Computed values

According to GGA-PBEsol, wurtzite-type AlN with magnesium substituted on 8.33% and silicon on 8.33% of the cation sites (fully relaxed, single Al40Mg4Si4N48 SQS) (remark: not checked against measurements) has an a-axis lattice constant of 3.119 Å and a lattice parameter c of 4.993 Å.

At the r²SCAN level, CaRh6As4 (space group P-6m2) shows a cell parameter a of 7.227 Å and a c of 3.774 Å. Experiment gives it a = 7.201, c = 3.755 Å (diffraction).

At the GGA-PBEsol level, wurtzite-type GaN with calcium substituted on 25% and germanium on 25% of the cation sites (fully relaxed, single Ga24Ca12Ge12N48 SQS) (remark: not checked against measurements) shows an a-axis lattice constant of 3.326 Å and a lattice parameter c of 5.285 Å.

At the r2SCAN+rVV10 level, planar-constrained hexagonal h-AlN with 12.5% of the cations replaced by Mg and 12.5% by Sn (fully relaxed, single Al36Mg6Sn6N48 SQS) (remark: not checked against measurements) shows an a-axis lattice constant of 3.366 Å and a lattice parameter c of 4.289 Å.

At the r²SCAN level, LaMgRh (space group Pnma) (cell setting with b < a < c) shows a cell parameter a of 7.654 Å, a b-axis lattice constant of 4.179 Å and a c of 16.941 Å. In the lab, it shows a = 7.601, b = 4.199, c = 17.026 Å (diffraction, on the paper's own axes).

At the r2SCAN+rVV10 level, a perovskite cell of 8 BaTiO3 units with 4 of its barium atoms replaced by calcium (one SQS realization, cell and positions fully optimized at 0 GPa, Pmm2, axes apc ≤ bpc ≤ cpc) (remark: not checked against measurements) shows an a-axis lattice constant of 3.866 Å, a b lattice parameter of 3.882 Å, a c of 4.063 Å and a formula unit volume Vfu of 60.98 Å3.

According to r²SCAN, Hf0.5Zr0.5O2 in the polar orthorhombic Pca2_1 structure with Al replacing 6.25% of the cations and O vacancies on 1.56% (compensating) and 1.56% (uncompensated) of the O sites (fully relaxed, single Hf15Zr15Al2O62 SQS) (remark: not checked against measurements) has an a-axis lattice constant of 5.249 Å, a unit-cell parameter b of 5.024 Å and a lattice parameter c of 5.054 Å.

At the r²SCAN level, Mg/Ta co-doped zinc-blende AlN (25% Mg and 12.5% Ta, as fractions of cation sites) (fully relaxed, single Al30Mg12Ta6N48 SQS) (remark: not checked against measurements) shows an a-axis lattice constant of 4.512 Å.

At the r2SCAN+rVV10 level, layered hexagonal AlN doped with 50 cat% Y, held flat (fully relaxed, single Al24Y24N48 SQS) (remark: not checked against measurements) shows an a-axis lattice constant of 3.640 Å and a lattice parameter c of 4.695 Å.

According to r²SCAN, layered hexagonal (held flat) Al0.75Sc0.25N with Ga on 8.33% of the cation sites (clamped to the wurtzite phase's (0001) plane at +2% biaxial strain, one quasi-random Al32Sc12Ga4N48 cell) (remark: not checked against measurements) has an a-axis lattice constant of 3.292 Å and a lattice parameter c of 4.429 Å.

According to r²SCAN, C40 tantalum disilicide has a cell parameter a of 4.777 Å and a c of 6.557 Å. When TaSi2 (P6222) is measured, a = 4.771, c = 6.551 Å (CrSi2 type).

According to r2SCAN+rVV10, planar-constrained hexagonal h-AlN with 16.7% of the cations replaced by B and 16.7% by Y (fully relaxed, single Al32B8Y8N48 SQS) (remark: not checked against measurements) has an a-axis lattice constant of 3.365 Å and a lattice parameter c of 4.509 Å.

According to LDA, wurtzite GaN with Mg on 16.7% of the cation sites and Zr on 16.7% of the cation sites ((0001) film at +2% biaxial strain, one quasi-random Ga32Mg8Zr8N48 cell) (remark: not checked against measurements) has an a-axis lattice constant of 3.326 Å and a lattice parameter c of 5.063 Å.

At the HSE level, Pca21-phase ZrO2 doped with 6.25% Y and 3.12% Ce (cation-site basis) and containing 1.56% compensating O vacancies (O-site basis) (fully relaxed, single Zr29Y2CeO63 SQS) (remark: not checked against measurements) shows an a-axis lattice constant of 5.282 Å, a unit-cell parameter b of 5.086 Å and a lattice parameter c of 5.121 Å.

At the GGA-PBEsol level, layered hexagonal ZnO doped with 41.7 cat% Mg, held flat (fully relaxed, single Zn28Mg20O48 SQS) (remark: not checked against measurements) shows an a-axis lattice constant of 3.453 Å and a lattice parameter c of 4.334 Å.

According to LDA, Mg/Ta co-doped zinc-blende AlN (8.33% Mg and 4.17% Ta, as fractions of cation sites) (fully relaxed, single Al42Mg4Ta2N48 SQS) (remark: not checked against measurements) has an a-axis lattice constant of 4.388 Å.